Calculated properties

monoclinic Ni8As2P in C2/m, monoclinic was studied in r2SCAN, where its cell volume per atom equals 11.4 Å³ per atom.
Within HSE06, Cu2MgSnSTe3 in Cm (remark: doubtful: it includes the strain energy of another functional's geometry) is found to have a ΔHf of -0.49 eV/atom.
LaYScGaC in Pmmm (+0.8% biaxial strain in the (001) plane) was studied in PBEsol, where its cell volume per atom equals 22.3 Å³ per atom.
Within TASK, rhombohedral magnesium lanthanum bismuth oxide Mg2LaBiO6 in R3, rhombohedral (R3 site ordering, fraction of unlike pairs = 62%) is found to have a calculated VBM–CBM gap of 1.06 eV.
tetragonal Ti2Co3Ni2Al3 intermetallic in P4mm, tetragonal (+4.5% uniaxial deformation along [100], cell otherwise fixed) was studied in r2SCAN, where its net magnetization equals 0.33 μB per atom.
triclinic C3H6N8 in P-1, triclinic (0.5 GPa) was studied in r2SCAN+D3(BJ), where its cell volume per atom equals 8.2 Å³ per atom. In experiments on C3H6N8 (P-1) at ambient pressure, the volume is 8.57 Å³/atom (150 K, diffraction).
monoclinic Si2HCl5 in P21/c, monoclinic (under uniaxial strain of +3.6% in the [001] direction) was studied in LDA, where its electron band mass equals 2.34 m_e.
Within LDA (VWN), cubic AuCu intermetallic in Pm-3m, cubic (biaxially strained by +1.2% in the (001) plane) is found to have a calculated VBM–CBM gap of 0.00 eV.
Within r2SCAN, trigonal lead molybdenum fluoride PbMoF6 in P312, trigonal (+3% uniaxial deformation along [0001], cell otherwise fixed) is found to have a calculated VBM–CBM gap of 0.43 eV.
monoclinic indium gallium aluminum arsenide In4GaAlAs6 in Cm, monoclinic was studied in PBEsol+D3 (remark: doubtful: it includes the strain energy of another functional's geometry), where its ΔHf equals -0.24 eV/atom.
cubic NbSn intermetallic in Pm-3m, cubic was studied in PBEsol, where its electronic DOS in a window of about ±0.2 eV centered on the Fermi energy equals 0.848 states/eV per atom, its average band velocity magnitude at EF equals 4.660 10⁵ m/s and its relative energy E_rel (reference: I4/mmm structure) equals 113.5 meV/atom.
Within r2SCAN, tetragonal vanadium boride V3B2 in P4/mbm, tetragonal (biaxially strained by -0.8% in the (001) plane) is found to have a calculated VBM–CBM gap of 0.00 eV. In the lab, unstrained V3B2 (P4/mbm) shows a band gap of 0 eV (metallic, no gap).